| compound | space group | case | measured | theory | result |
|---|---|---|---|---|---|
| B2 CsAu | - | - | a = 4.262 Å (diffraction), density 7.065 g/cm³ (CsCl type) | r2SCAN | lattice constant a 4.281 Å; density 6.982 g/cm³; mean distance to the nearest neighbour 3.707 Å |
| CaIrO3 | Cmcm | +1.6% biaxial strain in the (001) plane | - | PW91 | density of states within about 0.2 eV of the Fermi level 0.607 states/eV per atom; spin polarisation near the Fermi level -7.47 %; largest spin moment on one atom 0.286 μB |